Computed values

CoNiSi$_4$ [C2/m], under biaxial strain of +1% in the (001) plane; LDA; elastic strain energy: 2.004 meV/atom; average in-plane stress (tensile positive): 2.761 GPa
Sb2O3 [Pccn], +3% biaxial strain in the (001) plane; PBEsol; volume per atom: 17.1 Å³/atom; vs measured: unstrained Sb2O3 (Pccn): volume 16.56 Å³/atom (diffraction)
8H-silicon carbide, under biaxial strain of +2% in the (0001) plane; PBEsol; lowest optical phonon frequency at Γ (imaginary shown as negative): 109.4 1/cm; mean clamped-ion dielectric constant: 7.269; vs measured: unstrained SiC (3C, F-43m): electronic permittivity 6.52 (index squared extrapolated to zero photon energy, refractive index extrapolation)
W$_3$Pt [P2/m]; EAM (force field); volume per atom: 16.2 Å³/atom
PbZnTe2 [P3m1]; HSE06; calculated E$_g$ (direct): 1.865 eV
SrRuN2 [P4/nmm]; PBE; volumetric mass density: 6.165 g/cm³; nearest-neighbor distance averaged over all atoms: 2.102 Å; length of lattice vector a: 3.857 Å; cell parameter along the c axis: 7.847 Å; ⟨d$_{NN}$⟩ (Ru site, 5-fold coordination): 2.032 Å
SiPb [Fm$\bar{3}$m]; RPBE; calculated E$_{gap}$: 0.00 eV
Sc$_2$ZnSn [P4/mmm]; SevenNet-l3i5 (machine-learned potential) (remark: doubtful: it relaxed to a cell whose proportions differ from the given one's by over 8%); volume per atom: 20.8 Å³/atom
Ge3Si [P3m1], +2.4% uniaxial strain along [1-100]; PET-OMAD-S (machine-learned potential); elastic strain energy: 4.488 meV/atom; uniaxial stress (tension positive): 2.685 GPa
AlB$_5$As$_6$ [P$\bar{6}$m2]; PBE+D3(BJ); formation energy from the elements: 0.67 eV per atom
TiSiC$_2$ [Cm], 4 GPa; HSEsol; calculated E$_g$ (direct): 1.659 eV
zinc-blende copper(I) bromide, starting from the I$\bar{4}$m2 structure; PBE+D3(BJ); relative energy vs. the P63/mmc polymorph: -31.58 meV/atom
titanium monosulfide [P$\bar{6}$m2]; PW91 (remark: doubtful: it includes the strain energy of another functional's geometry); relative energy vs. the R$\bar{3}$m polymorph: -131.1 meV/atom
MoSSe, freestanding sheet; HSE03 (remark: doubtful); electron affinity (EA): 4.26 eV
ordered Mg$_{0.5}$Zn$_{0.5}$O [P3m1]; PBEsol; volume per atom: 11.9 Å³/atom
YGaAl$_2$N$_4$ [P$\bar{4}$2m]; PBE0@PBE; calculated E$_{gap}$: 3.71 eV
germanium monosulfide, freestanding sheet, +1% in-plane biaxial strain; PBE; electron affinity (EA): 3.31 eV
ScZrCo$_2$In [Cmmm], 7.5 GPa; PBE; volume per atom: 16.2 Å³/atom
ordered Sr$_{0.5}$Ca$_{0.5}$CO$_3$ [Pmc2$_1$], (001) biaxial strain, ε$_∥$ = +2.25%, ε$_⊥$ = 0; r2SCAN; average electron effective mass: 0.87 m_e
ordered CoGe$_{0.5}$Si$_{0.5}$ [P2$_1$], shear strain of +5.4% between the [010] and [100] directions; r2SCAN; calculated E$_{gap}$: 0.00 eV
SnGe [F-43m]; PW91; volume per atom: 29.8 Å³/atom
Cu$_3$Al [P4/mmm], uniaxially strained by -4.5% along [001], zero transverse strain; PBE; nearest-neighbor distance averaged over all atoms: 2.563 Å; shortest Al–X distance (X in the first shell): 2.563 Å
Ga$_2$AlAs$_2$Sb [P3m1], uniaxially strained by +1.5% along [11$\bar{2}$0], zero transverse strain; r2SCAN; nearest-neighbor distance averaged over all atoms: 2.492 Å; shortest Ga–X distance (X in the first shell): 2.454 Å; longest Ga bond length in the first coordination shell: 2.593 Å
InLu$_3$O$_6$ [Pm]; r2SCAN; d$_{avg}$ (Lu site to first-shell neighbours): 2.245 Å